hexagonal WMoSe4 in #187, (0001) plane strained biaxially by +1.2% by GFN1-xTB (tight binding) -> volume 19.8 Å^3/atom
rhombohedral Cd4ZnSe4Te in #160, -1% [0001] uniaxial strain by MACE-MPA-0+D3(BJ) (machine-learned potential) -> volume 28.7 Å^3/atom
tetragonal PbSnO2 in #129, (001) plane strained biaxially by +0.8% by PET-OMAD-S+D3(BJ) (machine-learned potential) -> volume 17.5 Å^3/atom
hexagonal LaFe5 in #191 by PET-OMat-S (machine-learned potential) -> volume 15.4 Å^3/atom
orthorhombic DyNi8Ge5 in #59 by DFT-PBE -> volume 13.9 Å^3/atom
hexagonal SnSiO4 in #187 by rigid-ion Morse (force field) -> volume 22.5 Å^3/atom
hexagonal gallium nitride in #194 by DFT (LDA) -> volume 14.9 Å^3/atom; vs experiment: GaN (P63mc): volume 11.52 Å³/atom (diffraction)
omega-phase titanium, (10-10) plane strained biaxially by +2% by MEAM (force field) -> volume 17.9 Å^3/atom; vs experiment: unstrained Ti (P63/mmc): volume 17.66 Å³/atom (diffraction)
hexagonal ZrCo6Ge6 in #191, (0001) plane strained biaxially by +1.5% by DFT (LDA) -> volume 12.8 Å^3/atom; vs experiment: unstrained ZrCo6Ge6 (P6/mmm): volume 13.32 Å³/atom (diffraction)
beta-PtO2 in Pnnm by DFT-r2SCAN -> volume 10.8 Å^3/atom
orthorhombic perovskite lanthanum scandate by DFT (LDA) -> volume 12.8 Å^3/atom; vs experiment: volume 13.31 Å³/atom (diffraction)
trigonal Sr3ZrTi2O9 in #164, -3% [0001] uniaxial strain by rigid-ion Morse (force field) -> volume 12.6 Å^3/atom